Calculated properties

Crystal  Space group  expt.  Functional  Result
Au3K3As2  R-3m  -  HSE  computed smallest direct band-gap energy Eg,dir 1.39 eV; computed band gap in the presence of spin-orbit coupling 1.13 eV; computed lowest direct bandgap including spin-orbit interaction 1.13 eV
Sc2Ni2Sn  P4/mbm  -  r²SCAN  per-atom electron population of the occupied Sn(5p) states 3.2; EF-referenced center of mass of the occupied Sn 5p partial DOS -3.17 eV
Ba2Ta2O7  C2/m  -  r²SCAN  mean atomic volume 20.5 Å³ per atom
Rb2TaOCl5  I4mm  -  r2SCAN+rVV10 shifted to the HSE06 gap  no(589 nm) 1.83; n (E ∥ c, λ = 589 nm) 1.80
Ga4Pt6Ca  P-6m2  -  r²SCAN  total DOS at the Fermi energy calculated with SOC 0.32 per eV per atom
GdPS4 (gadolinium thiophosphate)  I41/acd  -  r²SCAN  formation enthalpy -1.22 eV per atom
CdHg2S3  Cmc21  -  r2SCAN+rVV10  electric field gradient Vzz at Cd -0.093 ×10²¹ V/m²; asymmetry parameter η of the Cd EFG tensor 0.74
AlFeCsH6  P312  -  r²SCAN  formation enthalpy -0.22 eV per atom
CsHf2As3O12  R-3c  -  r²SCAN  average Cs Bader charge 0.91 e; average Hf Bader charge 2.83 e; average As Bader charge 2.93 e; average O Bader charge -1.28 e
La6TeSe3S2  C2/m  -  r2SCAN+rVV10  width of the energy range where the principal components of Re ε differ in sign 0.00 eV; avg. Im ε_inter for λ from 800 to 2500 nm 12
PtRhCoFe  I-4m2  -  r²SCAN  width of the energy range where the principal components of Re ε differ in sign 0.00 eV; avg. Im ε_inter for λ from 800 to 2500 nm 34
TiK2PoS2  Cmcm  -  r2SCAN+rVV10  electron effective mass for density of states calculations 2.8 m₀; conduction band effective density of states Nc at room temperature 1.2e+20 cm^-3; energy offset of the second conduction band from the first 0.45 eV; hole mass 0.67 m₀; hole DOS effective mass 1.0 m₀; effective DOS Nv (T = 300 K) 2.6e+19 cm^-3
Cr2ZnBaO8  R-3  -  r²SCAN  magnitude of CQ(Zn) 1.07 MHz; Zn NQR frequency ν_NQR (highest line) 0.321 MHz; electric field gradient Vzz at Cr 2.68 ×10²¹ V/m²; asymmetry parameter η of the Cr EFG tensor 0.00; magnitude of CQ(Cr) 9.71 MHz; Cr NQR frequency ν_NQR (highest line) 4.85 MHz
In4NiPr  Cmcm  -  r²SCAN  compression modulus 74 GPa
Y6AgGe2  P-62m  -  r²SCAN  electric field gradient Vzz at Ag 8.25 ×10²¹ V/m²; asymmetry parameter η of the Ag EFG tensor 0.00; electric field gradient Vzz at Ge 3.88 ×10²¹ V/m²; asymmetry parameter η of the Ge EFG tensor 0.00; magnitude of CQ(Ge) 18.4 MHz; Ge NQR frequency ν_NQR (highest line) 3.06 MHz
Sn4AlPd3La2  P-4m2  -  r²SCAN  avg. Im ε_inter for λ from 800 to 2500 nm 23
monoclinic yttrium oxyhydroxide  -  -  r²SCAN  VB1–VB2 splitting 0.36 eV
PtPd9V2  P4/mmm  -  r²SCAN  magnitude of ms(V) with SOC 1.64 μB
YCuAg  C2/m  -  r²SCAN  σ_abs/V for a small spherical nanoparticle in water at λ = 400–700 nm 25 μm²/μm³; σ_abs/V for a small spherical nanoparticle in water at λ = 700–1350 nm 5.5 μm²/μm³
AlYLi2Ge2  Pmc21  -  HSE  computed energy band gap 0.00 eV
ilmenite-type nickel titanate  -  Néel temperature 23 K, Curie-Weiss temperature -11 K, highest magnon energy 3.7 meV (at 2.4 K, by inelastic neutron scattering, on a single crystal)  r2SCAN+U  Néel temperature 13 K; MFA critical temperature Tc 16 K; paramagnetic Curie–Weiss temperature -1.0 K; energy width of the spin-wave spectrum 4.6 meV; maximum spin wave speed c_max 1.3 km s⁻¹
InZn4Pt3La2  P-4m2  -  r²SCAN  ε2^inter(3 eV) 11; ε2^inter(5 eV) 6.2
TiAu  P4/mmm  -  r²SCAN  σ_abs/V for a small spherical nanoparticle in water at λ = 400–700 nm 20 μm²/μm³; σ_abs/V for a small spherical nanoparticle in water at λ = 700–1350 nm 7.0 μm²/μm³
VMn2Se6  C2/m  -  r2SCAN+rVV10  shear modulus G 15.1 GPa; Young's modulus (Y) 39.7 GPa; Poisson's ratio 0.32; density ρ 5.47 g cm⁻³; K 31.0 GPa; AU 4.5